Simulation summary

With MACE-MPA-0 (machine-learned potential), we obtain for tetragonal Au1 Cu1 Sb1 [P4/nmm] (remark: doubtful: it relaxed to a cell whose proportions differ from the given one's by over 8%) an elastic constant C44 of 18.30 GPa. With DFT-PBEsol, we obtain for tetragonal Au1 In2 Li1 Se4 [I4̄] a mean electron mass of 0.05 electron masses. With DFT-PBEsol, we obtain for cubic Al1 Pt1 [Pm3̄m] (in the CoAl lattice) (remark: without LO-TO splitting) a top optical phonon of 394 cm⁻¹. Calculations on diamond-cubic germanium with GFN1-xTB (tight binding) yield a Vickers hardness (empirical estimate) of 4.941 GPa, a longitudinal speed of sound in a polycrystal of 4.780 km/s, a transverse speed of sound in a polycrystal of 2.572 km/s and an elastic Debye temperature of 294.8 K. Experimentally, it has a Knoop hardness of 7.35 GPa (25 g load, orientation-dependent), a longitudinal speed of sound of 5.41 km/s, a transverse speed of sound of 3.2 km/s (cubic) and a Debye temperature of 374 K. With r²SCAN+D3(BJ), we obtain for NbMoS4 [P-3m1] (-0.8% biaxial strain in the (0001) plane) a lattice constant a of 3.224 Å, a lattice constant c of 24.49 Å, a density of 4.779 g/cm³, a mean distance to the nearest neighbour of 2.429 Å, a shortest distance from S to its first shell of neighbours of 2.412 Å and a longest distance from S to its first shell of neighbours of 2.447 Å. With PBE+D3, we obtain for trigonal Ga1 S1 Se1 Tl1 [P3m1] a computed smallest direct gap of 0.248 eV. With rVV10, we obtain for trigonal As2 Ge2 Te5 [P3̄m1] ((0001) biaxial strain, ε = -1.2%) a mean electron mass of 0.07 electron masses. Calculations on rock-salt titanium mononitride [Fm3̄m] (at a pressure of 3 GPa) with DFT-PBE yield a density of states within about 0.2 eV of the Fermi level of 0.418 states/eV per atom and a mean Fermi velocity of 7.111 10⁵ m/s. With optB88-vdW, we obtain for cubic Co1 Ni2 [Fm3̄m] (remark: doubtful: the average over energy may be far from the value at the Fermi level itself, and can even change the other way) a density of states within about 0.2 eV of the Fermi level of 1.823 states/eV per atom. With DFT-PBE, we obtain for γ-Ge3N4 [Fd-3m] (remark: doubtful) an energy relative to the P63/m structure of 72.96 meV/atom. Calculations on wurtzite gallium(III) phosphide ((101̄0) biaxial strain, ε = -0.8%) with PBE0@PBE yield a computed smallest direct gap of 2.634 eV. In the lab, GaP (P63mc) shows a band gap of 2.19 eV (nanostructure, film, 10 K, photoluminescence excitation). With DFT-PBEsol, we obtain for ScInN2 [R-3m] (remark: without LO-TO splitting) a top optical phonon of 580 cm⁻¹. Calculations on rutile MnF2 [P42/mnm] with DFT-PBEsol (remark: not the ground state) yield a largest spin moment on one atom of 4.176 μB. Experimentally, MnF2 (P42/mnm) has an ordered moment of 5 μB (rutile, for Mn). Calculations on AgCuS [Pnma] (+1% uniaxial strain along [010]) with PET-OMAD-S+D3(BJ) (machine-learned potential) (remark: doubtful: it relaxed to a cell whose proportions differ from the given one's by over 8%) yield a volume of 16 Å³ per atom. Experimentally, unstrained AgCuS (Pmc21) has a volume of 17.63 Å³/atom (120 K, diffraction). Calculations on a sheet of LaOBiS2 with DFT-PBEsol yield a computed smallest direct gap of 0.815 eV. Calculations on monoclinic As1 Nb2 O10 Ta1 [Pm] with revTPSS yield a computed smallest direct gap of 2.304 eV.